Calculated properties

At the GGA-PBE level, a rubidium dopant on a cesium site in hexagonal CsLiSO₄ [P6₃] (1 in 4) shows a calculated largest gap near EF of 5.376 eV and a calculated energy gap between occupied and unoccupied states of 5.376 eV.
According to HSE06@PBE, a neutral O vacancy in Na3OCl [Pm-3m] (35-atom cell) (remark: doubtful) has a calculated largest gap near EF of 2.171 eV.
At the HSE06@PBE level, monoclinic GeSi₂N₄ [Cc] shows a calculated largest gap near EF of 4.827 eV and a calculated energy gap between occupied and unoccupied states of 4.827 eV.
At the HSE06@PBE level, Sb substituting for Bi (next to 2 Li and 9 Na) in Na3Li3Bi2 [P-6m2] (1 in 6) shows a calculated largest gap near EF of 0.754 eV and a calculated energy gap between occupied and unoccupied states of 0.754 eV.
According to r²SCAN, Y substituting for Ca in CaO [I4/mmm] (under +3% of biaxial strain in the (001) plane, 1 in 16) has a calculated largest gap near EF of 3.914 eV and a calculated energy gap between occupied and unoccupied states of 0.000 eV. When undoped CaO (Fm-3m) is measured, the band gap is 7.0 eV.
According to HSE, a neutral hafnium-on-zirconium antisite defect in tetragonal ordered Hf₀.₅Zr₀.₅O₂ [P-42₁m] (24-atom cell) has a calculated largest gap near EF of 5.476 eV and a calculated energy gap between occupied and unoccupied states of 5.476 eV.
At the GGA-PBE level, a nitrogen dopant on an oxygen site in tetragonal MnO₂ [P4₂nm] (1 in 24) shows a calculated largest gap near EF of 0.423 eV and a calculated energy gap between occupied and unoccupied states of 0.423 eV. Experimentally, undoped MnO2 (β) has a band gap of 0.26 eV (thermal gap from intrinsic conduction, intrinsic conductivity vs temperature).
At the SCAN level, a neutral antimony monovacancy in a sheet of GeBiSbTe₄ (28-atom cell) shows a calculated largest gap near EF of 0.623 eV and a calculated energy gap between occupied and unoccupied states of 0.000 eV.
At the HSE06+D3(BJ)-ATM level, a vanadium dopant on a germanium site (5-fold site) in monoclinic GeO₂ [C2/m] (1 in 12) (remark: doubtful) shows a calculated largest gap near EF of 2.753 eV. When undoped GeO2 (rutile, P42/mnm) is measured, the optical gap is 5.35 eV (direct-allowed transition).
According to GGA-PBE, a lithium dopant on a zinc site (site 1 of 5) in monoclinic MgZn₅O₆ [Cm] (1 in 15) has a calculated largest gap near EF of 1.595 eV and a calculated energy gap between occupied and unoccupied states of 0.000 eV.
According to B3LYP, a copper dopant on a magnesium site in spinel MgRh₂O₄ (1 in 8) has a calculated largest gap near EF of 1.821 eV and a maximum spin magnetic moment on a single atom of 0.503 μ_B.
According to HSE06@PBE, a neutral S vacancy (site 2 of 4) in CdZn3S4 [P3m1] (32-atom cell) has a calculated largest gap near EF of 2.168 eV and a calculated energy gap between occupied and unoccupied states of 2.168 eV. When Cd0.25Zn0.75S (alloy, P63mc) is measured, the band gap is 3.2 eV (film, optical absorption).
At the HSE06@PBE level, a neutral oxygen interstitial defect in trigonal ordered WS₁.₅Se₀.₅ [P3m1] (24-atom cell) shows a calculated largest gap near EF of 1.158 eV and a calculated energy gap between occupied and unoccupied states of 1.158 eV.
At the PBE0@PBE level, a 2D sheet of ordered Bi₂S₀.₅Se₂.₅ shows a calculated largest gap near EF of 2.080 eV and a calculated energy gap between occupied and unoccupied states of 2.080 eV.
According to HSE06@PBE, a neutral O vacancy (site 1 of 4) in Sn2GeSiO8 [C2] (24-atom cell) has a calculated largest gap near EF of 4.114 eV and a calculated energy gap between occupied and unoccupied states of 4.114 eV.
According to HSE, a nitrogen dopant on a sulfur site in orthorhombic LaSO [Cmce] (25% N) (remark: doubtful) has a calculated largest gap near EF of 0.937 eV and a net spin magnetic moment per cell of 0.999 μ_B. Experimentally, LaSO (Cmce) has an optical gap of 2.56 eV (the onset of absorption within the sulphur pairs, at an unstated temperature, by diffuse reflectance, on a powder).
At the PBE0@PBE level, GeSi3 [Pmm2] (under +1% of biaxial strain in the (100) plane ({110} on the underlying cubic axes)) shows a calculated largest gap near EF of 1.429 eV and a calculated energy gap between occupied and unoccupied states of 1.429 eV.
At the DFT-LDA level, tetragonal HfGeO₄ [I4₁/a] shows a calculated largest gap near EF of 3.942 eV and a calculated energy gap between occupied and unoccupied states of 3.942 eV.
According to HSE, orthorhombic ordered Si₀.₂₅Ge₀.₇₅O₂ [Immm] has a calculated largest gap near EF of 4.270 eV and a calculated energy gap between occupied and unoccupied states of 4.270 eV.
According to GGA-PBE, trigonal S [P3₂21] has a calculated largest gap near EF of 2.556 eV and a calculated energy gap between occupied and unoccupied states of 2.556 eV. As measured, S (Fddd) has a band gap of 2.5 eV.
At the GGA-PBE level, a tellurium dopant on a sulfur site (site 2 of 5) in rhombohedral ordered Mg₀.₂Cd₀.₄Zn₀.₄S [R3m] (1 in 20) shows a calculated largest gap near EF of 1.407 eV and a calculated energy gap between occupied and unoccupied states of 1.407 eV.
According to HSE06@PBE, a neutral selenium-on-sulfur antisite defect in orthorhombic MoSSe [Pnma] (24-atom cell) has a calculated largest gap near EF of 1.326 eV and a calculated energy gap between occupied and unoccupied states of 1.326 eV. As measured, MoSSe (P3m1) has an optical gap of 1.78 eV (film, 1 layer, 0 K, photoluminescence of the neutral exciton).
At the PBE+D3 level, a neutral zinc monovacancy (site 4 of 4) in trigonal ordered ZnS₀.₇₅Se₀.₂₅ [P3m1] (32-atom cell) (remark: doubtful: the moment doesn't fit the electron count, so bands are partly filled on this k-mesh) shows a calculated largest gap near EF of 2.086 eV and a calculated energy gap between occupied and unoccupied states of 0.000 eV.
According to HSE06@PBE, a neutral silicon self-interstitial in trigonal ZnSiN₂ [P3m1] (36-atom cell) has a calculated largest gap near EF of 1.747 eV and a calculated energy gap between occupied and unoccupied states of 1.747 eV.
At the GGA-PBEsol level, a chlorine dopant on a sulfur site in a sheet of SnSSe (8.33% Cl) shows a calculated largest gap near EF of 0.848 eV and a calculated energy gap between occupied and unoccupied states of 0.000 eV.
According to HSE, a neutral hafnium-on-titanium antisite defect (site 2 of 2) in monoclinic HfTi₂VO₈ [Pm] (24-atom cell) (remark: doubtful) has a calculated largest gap near EF of 2.729 eV.
According to r2SCAN+rVV10, Mo4S2SeTe5 [Pm] has a calculated largest gap near EF of 0.648 eV and a calculated energy gap between occupied and unoccupied states of 0.648 eV.
At the HSEsol level, orthorhombic Na₂FeO₄ [Cmcm] shows a calculated largest gap near EF of 2.761 eV, a calculated energy gap between occupied and unoccupied states of 2.761 eV and a maximum spin magnetic moment on a single atom of 1.477 μ_B.
At the GGA-PBE level, a tungsten dopant on a tantalum site in monoclinic TaNbO₅ [Pm] (under +2.4% of biaxial strain in the (001) plane (on the ordered crystal's own axes), 1 in 4) shows a calculated largest gap near EF of 1.448 eV and a calculated energy gap between occupied and unoccupied states of 0.000 eV.
At the GGA-PBEsol level, a strontium dopant on a potassium site in cubic KMnF₃ (1 in 8) shows a calculated largest gap near EF of 1.942 eV and a calculated energy gap between occupied and unoccupied states of 0.000 eV.
At the GGA-PBEsol level, cubic ZnTe [F-43m] shows a calculated largest gap near EF of 1.235 eV and a calculated energy gap between occupied and unoccupied states of 1.235 eV. Experiment gives it a band gap of 2.28 eV (298 K).
At the HSE level, a neutral Pt-on-Zr antisite in ZrTiPt2Sn2 [R3m] (24-atom cell) shows a calculated largest gap near EF of 0.650 eV and a calculated energy gap between occupied and unoccupied states of 0.085 eV.